Simulation summary

Ni₂PtCoSi₄ [P2₁/m] | DFT-PBEsol | lattice constant a: 7.749 Å | lattice constant b: 3.351 Å | lattice constant c: 7.774 Å | β of the conventional cell: 95.72 °
Mg4SiGe [R-3m], Li substituting for Mg (next to 1 Ge and 3 Si), under +1.6% of biaxial strain in the (0001) plane ({111} on the underlying cubic axes), 25% Li | DFT-PBE | lattice constant a: 4.590 Å | lattice constant c: 21.74 Å | mean distance from the doped site to its 4 nearest neighbours: 2.785 Å | change in volume per atom: -1.003 %
Ga₂InP₂As [Imm2] | DFT-PBEsol | lattice constant a: 3.976 Å | lattice constant b: 12.01 Å | lattice constant c: 5.667 Å | density: 4.802 g/cm³ | mean distance to the nearest neighbour: 2.403 Å | mean distance from In to its 4 nearest neighbours: 2.566 Å
TaWO4 [Cmmm] | DFT (LDA) (remark: doubtful: the cell's symmetry or starting geometry may have kept it from a lower structure) | lattice constant a: 6.968 Å | lattice constant b: 7.009 Å | lattice constant c: 2.744 Å
Al₃P₂As [P1] | DFT-PBE | lattice constant a: 3.950 Å | lattice constant b: 6.844 Å | lattice constant c: 10.44 Å
ZnSiPAs [R3m], substitutional bismuth on the zinc site, 1/7 substitution | rev-vdW-DF2 | lattice constant a: 3.921 Å | lattice constant c: 19.38 Å | mean distance from the doped site to its 4 nearest neighbours: 2.747 Å | change in volume per atom: 4.080 %
rucklidgeite (PbBi2Te4) [R-3m] | rev-vdW-DF2 | lattice constant a: 4.470 Å | lattice constant c: 42.11 Å | density: 7.764 g/cm³ | mean distance to the nearest neighbour: 3.152 Å | mean spacing of the layers: 14.04 Å [observed: a = 4.438, c = 41.775 Å (powder X-ray diffraction), density = 7.93 g/cm³ (trigonal, X-ray density)]
ZnMgGeO₄ [C2/m] | DFT-PBE | lattice constant a: 10.53 Å | lattice constant b: 6.097 Å | lattice constant c: 5.029 Å | β of the conventional cell: 90.02 °
Zn2SSe [P3m1], under +3% of biaxial strain in the (0001) plane | DFT-PBEsol | lattice constant a: 3.997 Å | lattice constant c: 6.265 Å
PtTe2 [P-3m1], Bi substituting for Te, 1 in 18 | r²SCAN+D3(BJ) | lattice constant a: 4.046 Å | lattice constant c: 5.284 Å | mean distance from the doped site to its 3 nearest neighbours: 2.784 Å | change in volume per atom: 0.291 %
delafossite InCuO₂ | DFT-PBEsol | lattice constant a: 3.299 Å | lattice constant c: 17.37 Å | density: 6.399 g/cm³ | mean distance to the nearest neighbour: 1.922 Å | shortest distance between two atoms: 1.837 Å [observed: a = 3.292, c = 17.388 Å (delafossite)]
cinnabar CdTe, substitutional antimony on the tellurium site, 1/12 substitution | DFT-PBEsol | lattice constant a: 4.550 Å | lattice constant c: 10.12 Å | mean distance from the doped site to its 4 nearest neighbours: 2.751 Å | change in volume per atom: -0.244 %
In₃YN₄ [Pm3̄m] | DFT (LDA) | lattice constant a: 4.672 Å
FePCl [Pmn2₁] | DFT-PBE | lattice constant a: 3.301 Å | lattice constant b: 5.172 Å | lattice constant c: 5.444 Å
AlBN₂ [Cm], substitutional oxygen on the nitrogen site (site 5 of 6), 1/18 substitution | rev-vdW-DF2 | lattice constant a: 11.38 Å | lattice constant b: 2.736 Å | lattice constant c: 7.760 Å | mean distance from the doped site to its nearest neighbour: 1.371 Å | change in volume per atom: 2.661 %
ReMo₂WS₈ [Pmm2] | PBE+D3(BJ) | lattice constant a: 3.136 Å | lattice constant b: 12.07 Å | lattice constant c: 5.458 Å
MoTiS₂Te₂ [P3m1], substitutional scandium on the titanium site, 1/4 substitution | rev-vdW-DF2 | lattice constant a: 3.439 Å | lattice constant c: 13.13 Å | mean distance from the doped site to its 3 nearest neighbours: 2.448 Å | change in volume per atom: 1.205 %
α-PbO2-type SnO₂ | DFT-PBE | lattice constant a: 4.797 Å | lattice constant b: 5.832 Å | lattice constant c: 5.316 Å | density: 6.731 g/cm³ | mean distance to the nearest neighbour: 2.068 Å | shortest distance between two atoms: 2.068 Å [observed: a = 4.714, b = 5.727, c = 5.214 Å (powder, X-ray diffraction, on the paper's own axes); SnO2 (cassiterite, P42/mnm): density = 6.9 g/cm³ (specific gravity)]
BN, C substituting for N in a sheet, 1 in 16 | DFT-PBEsol | lattice constant a: 2.517 Å | height between the outermost atoms: 0.000 Å | mean distance from the doped site to its 3 nearest neighbours: 1.510 Å | change in area per atom: 0.971 %
AgPAsI [Pmm2] | DFT-PBEsol | lattice constant a: 3.445 Å | lattice constant b: 4.375 Å | lattice constant c: 6.098 Å | density: 6.156 g/cm³ | mean distance to the nearest neighbour: 2.556 Å | shortest distance between two atoms: 2.292 Å
ordered SnS₁.₂₅Se₀.₇₅ [R3m] | DFT-r2SCAN | lattice constant a: 7.494 Å | lattice constant c: 18.53 Å
rocksalt ZnO, substitutional hydrogen on the oxygen site, doped with 12.5% hydrogen | DFT-PBEsol | lattice constant a: 4.285 Å | mean distance from the doped site to its 6 nearest neighbours: 2.152 Å | change in volume per atom: 1.387 %
InGaAsSb [P3m1], Al substituting for In (next to 1 As and 3 Sb), 1 in 8 | DFT-PBE | lattice constant a: 4.356 Å | lattice constant c: 14.38 Å | mean distance from the doped site to its 4 nearest neighbours: 2.619 Å | change in volume per atom: -1.314 %
ordered W₀.₅Mo₀.₅S₂ [P6̄m2], substitutional chlorine on the sulfur site (next to 3 Mo), doped with 25% chlorine | r²SCAN+D3(BJ) | lattice constant a: 3.156 Å | lattice constant c: 12.66 Å | mean distance from the doped site to its 3 nearest neighbours: 2.563 Å | change in volume per atom: 1.660 %